{"formula": "thortveitite (Sc2Si2O7)", "case": "+2% biaxial strain in the (001) plane", "xc": "DFT-PBE", "volume [Å³/atom]": 12, "experiment": "unstrained Sc2Si2O7 (C2/m): volume 11.47 Å³/atom (diffraction)"}
{"formula": "S8 Sn3 Zr1", "sg": "No. 166", "xc": "PET-OMat-S (machine-learned potential)", "volume [Å³/atom]": 24}
{"formula": "Al3AsSb2", "sg": "P3m1", "xc": "DFT-PBEsol", "volume [Å³/atom]": 27}
{"formula": "O6 Sr2 Ta1 Zr1", "sg": "No. 123", "xc": "SevenNet-0 (machine-learned potential)", "volume [Å³/atom]": 14}
{"formula": "Hf3 P2 S3", "sg": "No. 189", "xc": "PET-MAD-S 1.6 (machine-learned potential)", "volume [Å³/atom]": 19}
{"formula": "Cu1 Zr1", "sg": "No. 63", "xc": "DFT (r2SCAN)", "volume [Å³/atom]": 17}
{"formula": "Cd1 Hg4 Sn1 Sr2", "sg": "No. 166", "xc": "DFT-PBE", "volume [Å³/atom]": 28}
{"formula": "C4 Co4 Zr1", "sg": "No. 137", "xc": "DFT-PBE", "volume [Å³/atom]": 9}
{"formula": "BaSrHf2O6", "sg": "P4/mmm", "case": "P4/mmm order with 67% unlike pairs", "xc": "DFT (r2SCAN)", "volume [Å³/atom]": 14}
{"formula": "Cd3 Se2 Te2 Zn1", "sg": "No. 35", "case": "+1.5% uniaxial strain along [010]", "xc": "DFT (LDA)", "volume [Å³/atom]": 29}
{"formula": "Cs2 F3 Rb1", "sg": "No. 139", "xc": "DFT-PBE", "volume [Å³/atom]": 27}
{"formula": "In5 N8 Y3", "sg": "No. 35", "xc": "DFT (LDA)", "volume [Å³/atom]": 13}
{"formula": "Mn1 Sb1 Y1", "sg": "No. 62", "xc": "DFT-PBE", "volume [Å³/atom]": 22}
{"formula": "Ru2Nb3C2N3", "sg": "Amm2", "xc": "DFT-PBE", "volume [Å³/atom]": 11}
{"formula": "Ge1 Ir3 La1 Si1", "sg": "No. 187", "xc": "DFT-PBEsol", "volume [Å³/atom]": 17}
{"formula": "L12 AuCu3", "xc": "DFT (r2SCAN)", "volume [Å³/atom]": 13, "experiment": "volume 13.08 Å³/atom (diffraction)"}
{"formula": "S1 Se3 Ta1 W1", "sg": "No. 156", "case": "+0.75% biaxial strain in the (0001) plane", "xc": "PBE+D3(BJ)", "volume [Å³/atom]": 20}
{"formula": "Cd5 S3 Se2", "sg": "No. 160", "case": "-1% biaxial strain in the (11-20) plane", "xc": "DFT-PBEsol", "volume [Å³/atom]": 26}
{"formula": "Pb2TiMnO6", "sg": "P4/mmm", "xc": "DFT-PBE", "volume [Å³/atom]": 12}
{"formula": "ScIn2N3", "sg": "Cmc21", "xc": "DFT (r2SCAN)", "volume [Å³/atom]": 15}
{"formula": "Hf1 N4 Nb1 Ti2", "sg": "No. 99", "case": "-0.75% biaxial strain in the (100) plane", "xc": "PET-MAD-S 1.6 (machine-learned potential)", "volume [Å³/atom]": 10}
{"formula": "Co1 Fe1 Ni1 Pt1", "sg": "No. 47", "xc": "MACE-MPA-0 (machine-learned potential)", "volume [Å³/atom]": 13}
{"formula": "ZrMoN2", "sg": "P-3m1", "xc": "DFT-PBEsol", "volume [Å³/atom]": 11}
{"formula": "As1 Cl1 Cu1 Ga1", "sg": "No. 24", "xc": "PET-MAD-S 1.6 (machine-learned potential)", "volume [Å³/atom]": 22}
{"formula": "B5 N4 P1", "sg": "No. 160", "case": "-4.5% biaxial strain in the (0001) plane", "xc": "DFT-PBE", "volume [Å³/atom]": 7}
{"formula": "In1 N2 Y1", "sg": "No. 123", "xc": "DFT-PBEsol", "volume [Å³/atom]": 14}
{"formula": "Fe5 Ir1 Rh4", "sg": "No. 83", "xc": "DFT-PBE", "volume [Å³/atom]": 14}
{"formula": "Ag", "xc": "DFT (r2SCAN)", "volume [Å³/atom]": 17, "experiment": "volume 17.05 Å³/atom (293 K, diffraction)"}
{"formula": "Cd1 Ga4 O8 Zn1", "sg": "No. 12", "xc": "GFN1-xTB (tight binding)", "volume [Å³/atom]": 11}
{"formula": "Cd1 Mn1 Te2", "sg": "No. 160", "case": "no spin", "xc": "DFT-PBE", "volume [Å³/atom]": 29}
{"formula": "KBiSn2O6", "sg": "Amm2", "xc": "SevenNet-0+D3(BJ) (machine-learned potential)", "volume [Å³/atom]": 14}
{"formula": "Co1 Hf1 Si1", "sg": "No. 216", "xc": "DFT (LDA)", "volume [Å³/atom]": 15}